First-principles data

| Formula | Space group | experiment | Functional | Average volume per atom [Å³/atom] |
|---|---|---|---|---|
| Ce2Br5 | P21/m | - | DFT (r2SCAN) | 32.7 |
| ordered Mg0.25Zn0.75Rh | R-3m | - | r2SCAN+rVV10 | 13.5 |
| Hf4Fe2PdPtSb4 | I-4 | - | hybrid DFT (HSE06) | 19.6 |
| GdVO4 | I41/a | GdVO4 (I41/amd): volume 13.63 Å³/atom (diffraction) | DFT (PBEsol) | 12.0 |
| Y3Zn2Si4 | C2/m | - | r2SCAN+D3(BJ) | 18.8 |
| RhTaO4 | P2/c | - | r2SCAN+rVV10 | 10.9 |
| BaRa3Te4 | Pm-3m | - | DFT (r2SCAN) | 47.0 |
| CeY2In3 | P4/mmm | - | DFT (PBEsol) | 25.6 |
| CdSnBeSe3 | P2_1/m | - | DFT (PBEsol) | 24.5 |
| Co4ZnSi3 | R3 | - | PET-OMat-S (machine-learned potential) | 11.2 |
| ordered Si0.5Ge0.5 | C2 | - | SevenNet-l3i5 (machine-learned potential) | 22.0 |
| ordered Hf1.5Ti0.5Pd | P4mm | - | DFT (PBEsol) | 18.0 |
| SrRuNiSi2 | I-4m2 | - | DFT (r2SCAN) | 17.5 |
| In5Ga3Te4Se4 | Cm | - | rVV10 | 30.2 |
| NiAs-type PtSn | P6_3/mmc | volume 19.78 Å³/atom (diffraction) | DFT (PBEsol) | 20.0 |
| BaCaTe2 | P4/mmm | - | DFT (r2SCAN) | 38.9 |